DFT results

Calculations on Ga2SeS [P-3m1] with HSE06@PBE yield a calculated E_gap of 2.0 eV. Calculations on a zirconium-for-titanium substitution (Zr_Ti) (site 2 of 2) in Ti2NbVO8 (titanium niobium vanadium oxide) [P1, #1] (1 in every 6 substituted) with r2SCAN yield a max. atomic spin moment m_s of 1.296 Bohr magnetons. Calculations on the (100) surface of NbPSe [Immm] (6.9 Å film) with PET-OMat-S (machine-learned potential) yield an E_surf of 1.1 J m-2. Calculations on a vanadium-for-titanium substitution in Ba4Ti2PtO10 (barium titanium platinum oxide) [Cmce, #64] (1 in every 4 substituted) with r2SCAN yield a total magnetization of the cell of 1 Bohr magnetons and a max. atomic spin moment m_s of 0.688 Bohr magnetons. With r2SCAN+rVV10, we obtain for neutral antisite iridium on the tungsten sublattice (Ir_W) (site 2 of 2) in W2RuIrO8 (tungsten ruthenium iridium oxide) [Cmm2, #35] (24-site supercell, all Δμ = 0 relative to the elemental phases) (remark: doubtful: it includes the strain energy of another functional's geometry) a formation enthalpy of 3.4 eV. With HSE03, we obtain for TiSiO4 [Cmmm, #65] a calculated E_g^dir of 2.316 eV. With PBEsol, we obtain for a neutral Ta interstitial in GaTa4Se8 [F-43m] (26-atom cell) a maximum atomic displacement in the host lattice of 0.391 Å. With r2SCAN, we obtain for PdPtSe2S2 [P-1, #2] (remark: doubtful: it includes the strain energy of another functional's geometry) a ΔH_f of -0.3 eV per atom. With WC, we obtain for a bismuth-for-germanium substitution (Bi_Ge) (site 1 of 3) in Sn2Si2CGe3 [R3m, #160] (1 in every 12 substituted) a density of states N(E) averaged over approximately E_F ± 0.4 eV of 0.158 states/eV per atom. Calculations on the (10-10) surface of HfNi2Sb [P63/mmc] (7.3 Å film) with PBE yield a workfunction of 3.9 eV. With PBE, we obtain for a neutral silver vacancy (V_Ag) in Cu3AgBr4 (copper silver bromide) [P-42m, #111] (-2% biaxial epitaxial strain on (001) (ordered-phase indexing), 32-atom simulation cell) an average displacement of first-nearest-neighbor atoms away from the defect site of -0.185 Å and a maximum atomic displacement in the host lattice of 0.185 Å. With PW91, we obtain for the NaCl-type MgSe (001) surface (10.9-Å-thick slab) an ionization energy of 5.3 eV. With revPBE, we obtain for HfZr2Ti2N5 (hafnium zirconium titanium nitride) [R-3m, #166] a density of states N(E) averaged over approximately E_F ± 0.4 eV of 0.352 states/eV per atom. Calculations on the (110) face of CaCrO4 (calcium chromium oxide) [I41/amd, #141] (13.0-Å-thick slab) with B3LYP (remark: doubtful) yield a calculated E_gap of 3.8 eV. With TPSS, we obtain for Na4MgCdCl8 (sodium magnesium cadmium chloride) [P2/m, #10] an electron effective mass of 0.52 m_e. Calculations on K6CTe [C2/m] with PBEsol (remark: doubtful) yield a unit-cell parameter c of 14.17 Å. With PBEsol, we obtain for a thin film exposing the (11-20) face of ordered Mg0.5Zn0.5O (slab thickness ca. 8 Å, Miller indices {110} in the underlying cubic lattice, Ni substitution at the outermost Mg positions) (remark: doubtful: the gap is so narrow that the bands may be crossed or inverted) a calculated E_gap of 0.1 eV. With SevenNet-l3i5 (machine-learned potential), we obtain for a neutral Fe-on-Al antisite in VFe2Al [Fm-3m] (32-atom cell, from the pure elements) a formation enthalpy of 1.1 eV. Calculations on the ordered In0.5Ga0.5Bi (11-20) surface [P3m1, #156] (7.0-Å-thick slab) with PBE+D3 yield an electron affinity χ of 4.1 eV. In the lab, Ta3N5 (orthorhombic, Cmcm) shows an ionisation energy of 6.2 eV (nanostructure, UPS). Calculations on the (001) surface of Ta3N5 [Cmcm] (10.3 Å film) with LDA yield an ionization energy of 5.2 eV. With r2SCAN, we obtain for a neutral tellurium vacancy (V_Te) (next to 1 Te and 2 Zr) in a sheet of ZrTe5 (zirconium telluride) (36-site supercell, μ_Zr at the Zr-rich limit) (remark: doubtful: it includes the strain energy of another functional's geometry) a formation enthalpy of 0.1 eV. With rev-vdW-DF2, we obtain for a nanosheet of SnZnTeSe [R3m, #160] (2 ML) a cleavage energy of 1.2 J m-2. Calculations on Ru2CoNiAl4 intermetallic [Cmmm, #65] with PBEsol yield a density of states N(E) averaged over approximately E_F ± 0.4 eV of 0.510 states/eV per atom, a Hill-averaged shear modulus G_H of 113.0 GPa, a VRH-averaged elastic modulus E of 284.7 GPa and an isotropic Poisson ratio (VRH) of 0.260. Calculations on the ordered Zr0.25Hf0.75O2 (100) surface [Cmmm, #65] (10.3-Å-thick slab) with r2SCAN yield an electron affinity χ of 4.1 eV.